Simulation summary

formula & symmetry & system & theory & remark & result & lab value \\
\hline
ordered Hf0.5Ti0.5Al & P4/mmm, #123 & [001], [110] shear strain component = +1.5% & DFT (r2SCAN) & - & min. optical phonon freq. at Γ (imag. as negative) 215.5 cm⁻¹ & - \\
IrY2Si & Amm2, #38 & - & DFT (r2SCAN) & - & min. optical phonon freq. at Γ (imag. as negative) 90.82 cm⁻¹ & - \\
TiAg2Cs2Te4 & C222, #21 & - & DFT (r2SCAN) & - & D_calc 5.253 g/cm^3; average nearest-neighbor distance 2.956 angstrom; lattice parameter a 6.578 angstrom; b lattice parameter 15.25 angstrom; unit cell dimension c 6.555 angstrom; mean bond length between the Ag site and its 4 nearest neighbours 2.807 angstrom & - \\
AlBAs2 & P-4m2, #115 & - & PET-OMat-S (machine-learned potential) & without LO-TO splitting & highest optical phonon frequency at Γ 619 cm⁻¹ & - \\
CaMg2Sb2 & P-3m1 & - & PET-OMAD-S (machine-learned potential) & - & volume 27.7 Å³/atom & volume 28.51 Å³/atom (diffraction) \\
ordered In0.5Al0.5BP2 & Pmm2, #25 & - & DFT-PBEsol & - & ΔEf -0.10 eV atom⁻¹ & - \\
ordered Ga2S2Te0.5Se0.5 & Imm2, #44 & - & DFT-PBEsol & - & average electron effective mass 0.41 m₀ & - \\
Co9TiTa2 & P-3m1, #164 & biaxially strained by +1.5% in the (0001) plane & DFT-PBEsol & - & volume 11.6 Å³/atom & - \\